Formula & Space group & Case & Theory & Remark & Result & measured \\
\hline
tetragonal Cd$_4$SbSn & P4/mmm, tetragonal & on the lattice of Mg4SnSb & HISS+SOC & - & electronic density of states near the Fermi level (within about 0.2 eV) 0.334 states/eV per atom & - \\
trigonal AlGa$_3$P$_2$Sb$_2$ & P3m1, trigonal & - & DFT (PBEsol) & - & electronic density of states near the Fermi level (within about 0.2 eV) 0.070 states/eV per atom & - \\
AlB2-type CrB2 & P6/mmm & +0.75% shear strain between [1-100] and [11-20] & LAK & - & electronic density of states near the Fermi level (within about 0.2 eV) 0.300 states/eV per atom; Fermi-surface average of v$_F$ 4.382 10⁵ m/s; spin polarisation in the vicinity of the Fermi level 54.85 %; maximum atom-resolved spin moment 2.318 μ_B; strain energy per atom 0.383 meV atom⁻¹; shear component of the stress tensor 2.019 GPa & unstrained CrB2 (hexagonal C32 (AlB2-type), P6/mmm): ordered moment = 0.5 μB (single crystal, for Cr, neutron scattering) \\
WC-type HfS & P$\bar{6}$m2, hexagonal & - & DFT-LDA & - & electronic density of states near the Fermi level (within about 0.2 eV) 0.073 states/eV per atom & - \\
tetragonal Al$_3$Cu$_2$Rh & P4/mmm, tetragonal & - & vdW-DF-C09 & - & electronic density of states near the Fermi level (within about 0.2 eV) 0.351 states/eV per atom & - \\
tetragonal CIrLaSi & P4/nmm, tetragonal & - & DFT (PBEsol) & - & electronic density of states near the Fermi level (within about 0.2 eV) 0.185 states/eV per atom; Hill-averaged shear modulus G$_H$ 77.11 GPa; isotropic Young's modulus in the Voigt–Reuss–Hill (VRH) scheme 198.5 GPa; second-order elastic constant C$_{11}$ 241.8 GPa; second-order elastic constant C$_{12}$ 112.9 GPa; second-order elastic constant C$_{13}$ 106.2 GPa & - \\
TiSnPtSe6 & P3m1 & +3.6% biaxial strain in the (0001) plane & r2SCAN+D3(BJ) & - & electronic density of states near the Fermi level (within about 0.2 eV) 0.239 states/eV per atom; strain energy per atom 26.16 meV atom⁻¹; mean in-plane normal stress in the tension-positive convention 4.815 GPa & - \\
monoclinic Ge$_2$Ru & C2/m, monoclinic & -0.5% uniaxial strain along [100] & DFT (PBEsol) & - & electronic density of states near the Fermi level (within about 0.2 eV) 0.237 states/eV per atom; strain energy per atom 0.394 meV atom⁻¹; longitudinal stress in uniaxial tension (+) or compression (−) -1.521 GPa & - \\
cubic Co$_2$NbZn & Fm$\bar{3}$m, cubic & - & optB88-vdW & - & electronic density of states near the Fermi level (within about 0.2 eV) 0.708 states/eV per atom; Fermi-surface average of v$_F$ 2.269 10⁵ m/s; spin polarisation in the vicinity of the Fermi level 49.72 %; maximum atom-resolved spin moment 0.506 μ_B & - \\
tetragonal AlPd$_2$SrTi & I$\bar{4}$m2, tetragonal & - & DFT (PBEsol) & - & electronic density of states near the Fermi level (within about 0.2 eV) 1.189 states/eV per atom; Hill-averaged shear modulus G$_H$ 18.82 GPa; isotropic Young's modulus in the Voigt–Reuss–Hill (VRH) scheme 52.67 GPa; second-order elastic constant C$_{11}$ 96.65 GPa; second-order elastic constant C$_{12}$ 86.06 GPa; second-order elastic constant C$_{13}$ 74.20 GPa & - \\
HfTi2InB & P4/mmm & - & AM05 & - & electronic density of states near the Fermi level (within about 0.2 eV) 0.674 states/eV per atom & - \\
rhombohedral Pd$_3$PtSc$_2$ & R$\bar{3}$m, rhombohedral & - & DFT (PBEsol) & - & electronic density of states near the Fermi level (within about 0.2 eV) 0.721 states/eV per atom; Hill-averaged shear modulus G$_H$ 66.53 GPa; isotropic Young's modulus in the Voigt–Reuss–Hill (VRH) scheme 176.0 GPa; second-order elastic constant C$_{11}$ 260.1 GPa; second-order elastic constant C$_{12}$ 124.5 GPa; second-order elastic constant C$_{13}$ 108.2 GPa & - \\
tetragonal GdNSn & P4/nmm, tetragonal & at 1 GPa & DFT (PBEsol) & - & electronic density of states near the Fermi level (within about 0.2 eV) 0.479 states/eV per atom; spin polarisation in the vicinity of the Fermi level 18.32 %; maximum atom-resolved spin moment 6.747 μ_B & - \\
Ta3MoSnP3 & Amm2 & - & r2SCAN+D3(BJ)-ATM & - & electronic density of states near the Fermi level (within about 0.2 eV) 0.401 states/eV per atom & - \\
MgCu & P4/mmm & on the lattice of MgNi & SCAN & - & electronic density of states near the Fermi level (within about 0.2 eV) 0.261 states/eV per atom; Fermi-surface average of v$_F$ 12.19 10⁵ m/s & - \\
NiGe & P4/nmm & - & DFT (PBEsol) & - & electronic density of states near the Fermi level (within about 0.2 eV) 0.318 states/eV per atom; Fermi-surface average of v$_F$ 6.070 10⁵ m/s; orientationally averaged unscreened plasma frequency 5.486 eV; in-plane Drude plasma frequency 5.372 eV; free-carrier plasma energy in the c direction 5.707 eV; mean ρ$_0$ × λ over crystal directions 12.39 10⁻¹⁶ Ω m² & - \\
cubic CuGaIrPd & F$\bar{4}$3m, cubic & - & r2SCAN+rVV10+SOC & - & electronic density of states near the Fermi level (within about 0.2 eV) 0.348 states/eV per atom; Fermi-surface average of v$_F$ 5.493 10⁵ m/s & - \\
monoclinic IrSe$_4$Sn & C2/m, monoclinic & -0.8% biaxial strain in the (100) plane & vdW-DF-cx & - & electronic density of states near the Fermi level (within about 0.2 eV) 0.633 states/eV per atom; strain energy per atom 1.347 meV atom⁻¹; mean in-plane normal stress in the tension-positive convention -1.125 GPa & - \\
Zr2NbVN4 & Pmm2 & - & r2SCAN+rVV10 & - & electronic density of states near the Fermi level (within about 0.2 eV) 0.538 states/eV per atom & - \\
tetragonal AgAl$_2$Cu & I4/mmm, tetragonal & - & HISS & - & electronic density of states near the Fermi level (within about 0.2 eV) 0.292 states/eV per atom; Fermi-surface average of v$_F$ 10.17 10⁵ m/s & - \\
MoSi2-type AlAu$_2$ & - & -0.5% biaxial strain in the (001) plane & DFT (PBEsol) & - & electronic density of states near the Fermi level (within about 0.2 eV) 0.234 states/eV per atom; Fermi-surface average of v$_F$ 11.59 10⁵ m/s; strain energy per atom 0.385 meV atom⁻¹; mean in-plane normal stress in the tension-positive convention -0.786 GPa & - \\
tetragonal Au$_2$MgMnN$_2$Ni$_4$ & I4/mmm, tetragonal & -3% biaxial strain in the (100) plane & DFT-LDA & not the ground state & electronic density of states near the Fermi level (within about 0.2 eV) 0.505 states/eV per atom; spin polarisation in the vicinity of the Fermi level 2.20 %; maximum atom-resolved spin moment 2.897 μ_B & - \\
orthorhombic B$_4$Zr$_3$ & Immm, orthorhombic & on the lattice of Ti3B4 & rSCAN & - & electronic density of states near the Fermi level (within about 0.2 eV) 0.372 states/eV per atom & - \\
tetragonal CuLaSb & I4$_1$md, tetragonal & on the lattice of LaPtSb & DFT (PBEsol) & - & electronic density of states near the Fermi level (within about 0.2 eV) 0.696 states/eV per atom; orientationally averaged unscreened plasma frequency 2.558 eV; in-plane Drude plasma frequency 2.816 eV; free-carrier plasma energy in the c direction 1.942 eV; mean ρ$_0$ × λ over crystal directions 23.35 10⁻¹⁶ Ω m²; (ρλ)_ab 19.37 10⁻¹⁶ Ω m² & - \\